Computed values

Q: What does HSE06 hybrid DFT give for ScZr₂As (space group Cmcm, no. 63) (remark: without LO-TO splitting)?
A: The highest-frequency Γ mode without LO–TO splitting is 248 cm-1.

Task: estimate the PET-OMAD-S (machine-learned potential) result for Ba₂SbTaO₆ (space group R3̄, no. 148) (at 6 GPa) (remark: without LO-TO splitting).
Answer: highest-frequency Γ mode without LO–TO splitting 770 cm-1

Task: estimate the PET-OMat-S (machine-learned potential) result for TiSi (space group Cmmm) (remark: without LO-TO splitting).
Answer: highest-frequency Γ mode without LO–TO splitting 369 cm-1

Q: What does DFT (PBEsol) give for IrRhNi₄Al₆ (space group I4mm, no. 107) (remark: without LO-TO splitting)?
A: The highest-frequency Γ mode without LO–TO splitting is 379 cm-1.

Task: estimate the SevenNet-l3i5 (machine-learned potential) result for TaMo₂C₂ (space group R3̄m, no. 166) (remark: without LO-TO splitting).
Answer: highest-frequency Γ mode without LO–TO splitting 604 cm-1

Task: estimate the r²SCAN+D3(BJ) result for C₃₄H₂₆ (space group P1̄, no. 2) (remark: doubtful: the cell isn't fully relaxed; without LO-TO splitting).
Answer: highest-frequency Γ mode without LO–TO splitting 3198 cm-1

Task: estimate the r2SCAN meta-GGA result for LiTaTe₂ (space group P6₃/mmc, no. 194) (remark: without LO-TO splitting).
Answer: highest-frequency Γ mode without LO–TO splitting 342 cm-1

As measured, C3I3N3 (R3m) has a highest zone-centre phonon of 2172 cm⁻¹ (78 K, Raman).
Task: estimate the rVV10 result for C₃I₃N₃ (space group R3̄c, no. 167) (remark: without LO-TO splitting).
Answer: highest-frequency Γ mode without LO–TO splitting 1370 cm-1

Task: estimate the HSE06 hybrid DFT result for Ca₆Ga₂O (space group Fm3̄m, no. 225) (remark: without LO-TO splitting).
Answer: highest-frequency Γ mode without LO–TO splitting 308 cm-1

In the lab, Cs2SiF6 (Fm-3m) shows a highest zone-centre phonon of 723 cm⁻¹ (powder, infrared absorption in Nujol mull).
Q: What does DFT (PBEsol) give for Cs2SiF6 (space group Fm-3m) (remark: without LO-TO splitting)?
A: The highest-frequency Γ mode without LO–TO splitting is 703 cm-1.

Q: What does DFT (PBEsol) give for YTaN₂O (space group P3₂21, no. 154) (remark: without LO-TO splitting)?
A: The highest-frequency Γ mode without LO–TO splitting is 917 cm-1.

Task: estimate the r2SCAN meta-GGA result for caesium uranate (space group I4/mmm, no. 139) (remark: without LO-TO splitting).
Answer: highest-frequency Γ mode without LO–TO splitting 668 cm-1